RbWF6 (R-3m) | GGA-PBE | net magnetic moment μ: 0.12 μB/atom
Mn3FeN (P4/mmm) | r²SCAN | net magnetic moment μ: 0.06 μB/atom
SrMn2Si2 (I4/mmm) | GGA-PBE | net magnetic moment μ: 0.00 μB/atom
Os8In2P (P4/mmm) | r²SCAN | net magnetic moment μ: 0.00 μB/atom
VMnSi (P4/nmm) | GGA-PBE | net magnetic moment μ: 0.00 μB/atom
Lu2NiPb2 (C2/m) | r²SCAN | net magnetic moment μ: 0.00 μB/atom
LiYb2ZnSn2 (P-6m2) | r²SCAN | net magnetic moment μ: 0.00 μB/atom
YTaC2 (R-3m) | GGA-PBE | net magnetic moment μ: 0.00 μB/atom
CsSrI3 (Cmcm) | GGA-PBE | net magnetic moment μ: 0.00 μB/atom
TlCuZrSe3 (Cmcm) | r²SCAN | net magnetic moment μ: 0.00 μB/atom
CsZrTe2 (P63/mmc) | r²SCAN | net magnetic moment μ: 0.00 μB/atom
MnFeB2 (Pmc21) | r²SCAN | net magnetic moment μ: 1.09 μB/atom [experiment: MnFeB2 (alloy, Pnma): saturation moment per atom 0.6816 μB (magnetometry)]
Ra2AcBiO6 (Fm-3m) | GGA-PBEsol | net magnetic moment μ: 0.00 μB/atom
Na8O(O2)(OH)4 (C2/m) | r2SCAN+rVV10 | net magnetic moment μ: 0.00 μB/atom
Gd2Co5B2 (R-3m) | r²SCAN | net magnetic moment μ: 1.21 μB/atom
tin(II) chloride fluoride (SnClF) (Pnma) | r2SCAN+rVV10 | net magnetic moment μ: 0.00 μB/atom
Zr7Mn2Te2 (Imm2) | r²SCAN | net magnetic moment μ: 0.00 μB/atom
potassium ferrate(V) (K3FeO4) (I-42m) | r²SCAN | net magnetic moment μ: 0.00 μB/atom
FeCoIrAl (P4/nmm) | r²SCAN | net magnetic moment μ: 1.25 μB/atom
CoMnFeTaO6 (P1) | r²SCAN | net magnetic moment μ: 0.20 μB/atom
Mg2NiReO6 (R3) | r2SCAN+U+rVV10 | net magnetic moment μ: 0.00 μB/atom
Ca2BeN2 (Ibam) | r2SCAN+rVV10 | net magnetic moment μ: 0.00 μB/atom
Li5AuO4 (I-4) | r²SCAN | net magnetic moment μ: 0.00 μB/atom
Nb2CS2 (R-3m) | r2SCAN+rVV10 | net magnetic moment μ: 0.00 μB/atom
K3LuV2O8 (P-3m1) | GGA-PBE | net magnetic moment μ: 0.00 μB/atom
Y2MnMoO6 (P21/c) | r2SCAN+U | net magnetic moment μ: 0.30 μB/atom
Mo2AlSi3 (C2) | r²SCAN | net magnetic moment μ: 0.00 μB/atom
Ga(IO3)3 (P63) | r2SCAN+rVV10 | net magnetic moment μ: 0.00 μB/atom
Sc2TiZnN (P4/mmm) | r²SCAN | net magnetic moment μ: 0.00 μB/atom
Ti4VOs2Cu (P4/mmm) | r²SCAN | net magnetic moment μ: 0.23 μB/atom
K2CuPd2O4 (Cm) | r²SCAN | net magnetic moment μ: 0.00 μB/atom
MnFeSn4 (P4/m) | r²SCAN | net magnetic moment μ: 0.00 μB/atom